Computed values

At the GGA-PBE level, PbSb2O6-type SrSb₂O₆ shows a wavenumber of the lowest-lying optical phonon at the Brillouin zone centre (negative if imaginary) of 117.4 cm^-1, a mean high-frequency relative permittivity of 3.459 and a long-wavelength refractive index n_∞ averaged over polarisation directions of 1.860.
According to GGA-PBEsol, Li₂Co₃TaO₈ [R3̄m] (+1% [0001] uniaxial strain) has a unit cell dimension a of 5.756 angstrom, a lattice constant c of 14.01 angstrom, a density ρ of 6.193 g/cc, an average distance from each atom to its closest neighbor of 1.908 angstrom, a shortest O nearest-neighbour distance of 1.898 angstrom and a maximum distance from O to its first-shell neighbors of 2.014 angstrom.
According to PBEsol+D3(BJ), Ga₂AlSb₃ [P3m1] (remark: doubtful: the gap is so narrow that the bands may be crossed or inverted) has a calculated smallest valence-to-conduction band gap at the same k-point of 0.083 eV.
According to rigid-ion Morse (force field), Ba₂SrTi₃O₉ [Amm2] (ε_biax = -0.8% in the (001) plane) (remark: doubtful) has an atomic volume of 12.4 Å^3/atom.
At the SevenNet-l3i5 (machine-learned potential) level, a two-dimensional structure of CdI₂ shows a formation energy of -0.71 eV per atom.
In the lab, unstrained Zn3In2S6 (P3m1) shows a band gap of 2.8 eV (optical absorption). At the HSE06 hybrid DFT level, Zn₃In₂S₆ [P3m1] (+1.5% [11̄00] uniaxial strain) shows a calculated band gap of 0.83 eV.
At the DFT-LDA level, Ce₂RuAlO₆ [P4/mmm] shows a mean density of states in a window of roughly ±0.2 eV centred on E_F of 1.407 states/eV per atom, a spin polarization near the Fermi level of 81.67 % and a maximum local spin moment of 0.783 Bohr magnetons.
According to MACE-MPA-0+D3(BJ) (machine-learned potential), Ba3ZrTi2O9 [Cmmm] (-3% uniaxial strain along [100]) has an atomic volume of 13.4 Å^3/atom.